compound & symmetry & case & theory & remark & result & experiment \\
\hline
beta-Mo$_{2}$N & - & NM calculation & DFT (PBE) & - & volume per atom 12.1 Å3/atom & Mo2N (I41/amd): volume 11.76 Å³/atom (diffraction) \\
B1 Co3 O6 & #4 & - & r2SCAN+U & - & modulus of elasticity in shear 116 GPa; Young's modulus 294 GPa & - \\
Fe2 La3 O12 Ti2 & #146 & - & DFT (r2SCAN) & - & crystallographic density D$_{x}$ 5.63 g cm⁻³; energy above the convex hull of competing phases 100 meV/atom; cohesive energy 6.36 eV per atom & - \\
EuMg & Cmcm & - & DFT (PBE) & - & magnetic moment per atom 0.00 μB/atom & - \\
LiBaMnO3 & C2/m & - & r2SCAN+U & - & formation enthalpy -2.20 eV per atom & - \\
beta-V$_{2}$H & #12 & - & DFT (PBE) & - & formation enthalpy -0.14 eV per atom & - \\
Al1 Mn2 O6 Rb1 & #163 & - & r2SCAN+rVV10 & the magnetic order is undecided & magnetic moment per atom 0.60 μB/atom & - \\
B8 AlAs & - & - & DFT (r2SCAN) & - & crystallographic density D$_{x}$ 4.68 g cm⁻³; energy above the convex hull of competing phases 318 meV/atom; cohesive energy 3.54 eV per atom; DOS(E$_{F}$) 0.14 per eV per atom & AlAs (F-43m): cohesive energy 3.78 eV per atom; AlAs (zincblende, F-43m): density 3.76 g/cm³ (calculated from lattice parameter) \\
KLu2PS2 & R-3m & - & r2SCAN+rVV10 & - & crystallographic density D$_{x}$ 5.73 g cm⁻³; energy above the convex hull of competing phases 39 meV/atom; cohesive energy 5.30 eV per atom & - \\
Pt1 Y3 & #62 & - & DFT (r2SCAN) & - & magnetic moment per atom 0.14 μB/atom & - \\
Cl9 Cs1 Zr2 & #160 & - & r2SCAN+rVV10 & - & formation enthalpy -2.22 eV per atom & - \\
Mn1 Ni1 S2 & #156 & - & DFT (r2SCAN) & - & magnetic moment per atom 0.76 μB/atom & - \\
Ni1 Os1 Re2 & #63 & - & DFT (r2SCAN) & - & formation enthalpy -0.08 eV per atom & - \\
H1 Ni1 Sn1 Y1 & #62 & - & DFT (PBE) & - & formation enthalpy -0.64 eV per atom & - \\
Bi4 Mn4 Rh1 & #194 & - & DFT (r2SCAN) & - & crystallographic density D$_{x}$ 9.52 g cm⁻³; energy above the convex hull of competing phases 120 meV/atom; cohesive energy 3.09 eV per atom; DOS(E$_{F}$) 0.42 per eV per atom & - \\
4H-SrMnO$_{3}$ & - & - & hybrid DFT (HSE06) & - & calculated band gap E$_{g}$ 3.60 eV & SrMnO3 (4H hexagonal perovskite, P63/mmc): band gap 2.5 eV (film, UV-Vis transmission) \\
Hg1 Sb3 Zr5 & #193 & - & DFT (r2SCAN) & - & magnetic moment per atom 0.00 μB/atom & - \\
Cu1 Sb1 Te2 Ti1 & #164 & - & r2SCAN+D4 & - & DOS(E$_{F}$) 0.478 per eV per atom & - \\
Ba2 In1 N1 O2 & #36 & compare: mixture & DFT (PBE) & - & PBE-optimized volume 19.20 Å3/atom; ΔE$_{f}$ (PBE) -1.542 eV per atom & - \\
Mg2NCl & R-3m & - & DFT (r2SCAN) & - & crystallographic density D$_{x}$ 2.92 g cm⁻³; energy above the convex hull of competing phases 5 meV/atom; cohesive energy 3.76 eV per atom & - \\
Na5LiBi3 & Ama2 & - & DFT (r2SCAN) & - & crystallographic density D$_{x}$ 4.95 g cm⁻³; energy above the convex hull of competing phases 14 meV/atom; cohesive energy 2.01 eV per atom; DOS(E$_{F}$) 0.22 per eV per atom & - \\
tetragonal spinel CuCr$_{2}$O$_{4}$ & - & transition: Curie & DFT (r2SCAN) & - & energy of the spin-disordered state relative to the magnetically ordered state 34 meV per spin; ratio of spin-disordered to spin-ordered local moment magnitude 99 %; pressure of the spin-disordered paramagnetic state relative to the magnetically ordered state -0.1 GPa & - \\
Be15 Ni8 Ti6 & #225 & - & DFT (r2SCAN) & - & crystallographic density D$_{x}$ 5.00 g cm⁻³; energy above the convex hull of competing phases 7 meV/atom; cohesive energy 4.63 eV per atom; DOS(E$_{F}$) 0.56 per eV per atom & - \\
LiFe5O8 & R-3m & - & hybrid DFT (HSE06) & - & formation enthalpy -1.82 eV per atom & - \\
Ca1 Mn2 Sb2 & #139 & - & r2SCAN+rVV10 & - & crystallographic density D$_{x}$ 5.32 g cm⁻³; energy above the convex hull of competing phases 80 meV/atom; cohesive energy 3.49 eV per atom & - \\
F4 Mn1 Zn1 & #65 & - & r2SCAN+U & - & volume per atom 12.3 Å3/atom & - \\
RbRu3O5N & P21/m & - & r2SCAN+rVV10 & - & calculated band gap E$_{g}$ 0.55 eV & - \\
Hf$_{2}$CS MAX phase & - & - & DFT (r2SCAN) & - & crystallographic density D$_{x}$ 11.20 g cm⁻³; energy above the convex hull of competing phases -45 meV/atom; cohesive energy 7.31 eV per atom; DOS(E$_{F}$) 0.14 per eV per atom & - \\
Gd2Ni2Al & Immm & - & DFT (r2SCAN) & the magnetic order is undecided & magnetic moment per atom 0.00 μB/atom & - \\
Co1 Li4 O6 Ti1 & #12 & - & r2SCAN+U & - & crystallographic density D$_{x}$ 3.80 g cm⁻³; energy above the convex hull of competing phases 8 meV/atom & - \\
BaSeO3 & P21/c & - & DFT (PBE) & - & volume per atom 19.3 Å3/atom & - \\
P2 S6 Zn2 & #148 & - & hybrid DFT (HSE06) & - & calculated band gap E$_{g}$ 3.18 eV & P2 S6 Zn2 (C2/m): optical gap 3.3 eV (taking the gap as direct, at room temperature, from a Tauc plot of absorption, on a single crystal) \\